DFT results

| Crystal | Symmetry | System | Method | Remark | Result | lab value |
|---|---|---|---|---|---|---|
| Rb3KSe2 | P-4m2 | - | PBEsol+D3 | - | cell volume per atom 39.7 Å^3/atom | - |
| Ag3AsO4 | R3c | - | r2SCAN | - | cell volume per atom 14.5 Å^3/atom | Ag3AsO4 (P-43n): volume 14.31 Å³/atom (diffraction) |
| MgNbZn2 | Fm-3m | - | MACE-MPA-0 (machine-learned potential) | without LO-TO splitting | highest optical phonon frequency at Γ 271 cm^-1 | - |
| AgCuGa2TeS3 | Cm | - | PET-MAD-S 1.6+D3(BJ) (machine-learned potential) | - | bulk modulus K 66 GPa | - |
| SiGe3C4 | P-43m | - | PBEsol | - | average lattice thermal conductivity at 300 K 174.1 W/(m·K) | - |
| FeRhF6 | R-3 | - | BLYP | - | effective mass of electrons 1.49 m_0 | - |
| YSc3Cu4 | P4/mmm | - | PBEsol | - | calculated energy gap 0.00 eV | - |
| VPd3 | P4/mmm | - | PBEsol | - | cell volume per atom 14.1 Å^3/atom | VPd3 (I4/mmm): volume 14.34 Å³/atom (diffraction) |
| tungsten phosphide | I41md | - | HSE06 | doubtful: it includes the strain energy of another functional's geometry | ΔEf -0.40 eV atom⁻¹ | - |
| C3Si2 | I41/amd | - | optB88-vdW | - | electronic DOS in a window of about ±0.2 eV centered on the Fermi energy 0.136 states/eV per atom | - |
| NiAu4In | P4/mmm | - | HSE06 | without LO-TO splitting | highest optical phonon frequency at Γ 197 cm^-1 | - |
| TiCu2Pt2 | I4/mmm | - | r2SCAN | - | theoretical density 13.28 g/cc; average nearest-neighbor distance 2.519 Å; unit-cell edge length a 3.278 Å; c-axis length 13.15 Å; average Pt-site bond length (14 nearest neighbors) 2.865 Å | - |
| Co4Zn | I4/m | at 8 GPa | PBEsol | - | electronic DOS in a window of about ±0.2 eV centered on the Fermi energy 1.120 states/eV per atom; spin polarization around the Fermi energy -64.56 %; maximum spin magnetic moment on a single atom 1.492 μ_B | - |
| C15 NbCo2 | Fd-3m | (001) biaxial strain, ε = +3% | OFR2 | - | electronic DOS in a window of about ±0.2 eV centered on the Fermi energy 1.625 states/eV per atom; strain energy Es 24.92 meV per atom; mean biaxial stress (tension positive) 10.98 GPa | - |
| Y4AsP2Se | P2/m | (001) biaxial strain, ε = +1.5% | PET-OMat-S (machine-learned potential) | - | strain energy Es 4.576 meV per atom; mean biaxial stress (tension positive) 2.049 GPa | - |
| scheelite lutetium orthovanadate | - | (110) biaxial strain, ε = +2.4% | r2SCAN | - | cell volume per atom 11.6 Å^3/atom | unstrained LuVO4 (I41/amd): volume 12.80 Å³/atom (298 K, diffraction) |